Computed values

## zinc-blende ZnPo
PET-MAD-S 1.6 (machine-learned potential) results
cell volume per atom: 31.6 Å3/atom
measured: volume 31.39 Å³/atom (diffraction)

## CaPbHgO2Cl2 (Cm)
DFT (PBEsol) results
cell volume per atom: 20.3 Å3/atom